DFT results

| crystal | space group | system | method | result | experiment |
|---|---|---|---|---|---|
| ordered PbSe$_{0.75}$Te$_{0.25}$ | C2/m | +1.5% (100) biaxial strain | PET-MAD-S 1.6 (machine-learned potential) | volume 31.3 Å³/atom | - |
| GeRb$_2$S$_3$ | C2/m | - | MACE-MPA-0+D3(BJ) (machine-learned potential) | volume 30.5 Å³/atom | volume 30.40 Å³/atom (296 K, diffraction) |
| NaIn5S8 | F-43m | - | PET-MAD-S 1.6 (machine-learned potential) | shear modulus (Hill average) 15.69 GPa; Young's modulus (Hill average) 43.37 GPa; elastic constant C11 70.88 GPa; elastic constant C12 56.83 GPa; elastic constant C44 26.64 GPa; Poisson's ratio (Hill average) 0.383 | - |
| AlAs$_2$Ga$_2$P | P3m1 | +0.5% (0001) biaxial strain | GFN1-xTB (tight binding) | energy relative to the unstrained cell 0.363 meV/atom; mean in-plane stress, positive in tension 0.566 GPa | - |
| GeSb$_2$Se$_2$Te$_2$ | R$\bar{3}$m | pressurized to 2 GPa | DFT (PBEsol) | volume 25.2 Å³/atom | - |
| Cu3Au-type Cu$_3$Pd | - | - | SevenNet-l3i5 (machine-learned potential) | shear modulus (Hill average) 51.45 GPa; Young's modulus (Hill average) 138.7 GPa; elastic constant C11 186.8 GPa; elastic constant C12 133.9 GPa; elastic constant C44 80.08 GPa; Poisson's ratio (Hill average) 0.347 | - |
| Pb6S5Se | P-3m1 | - | DFT-LDA | shear modulus (Hill average) 36.08 GPa; Young's modulus (Hill average) 91.05 GPa; elastic constant C11 109.5 GPa; elastic constant C12 31.97 GPa; elastic constant C13 49.60 GPa; elastic constant C33 92.13 GPa | - |
| CsFeTe2O6 | P63mc | - | r2SCAN meta-GGA | largest spin moment on one atom 4.160 μB | - |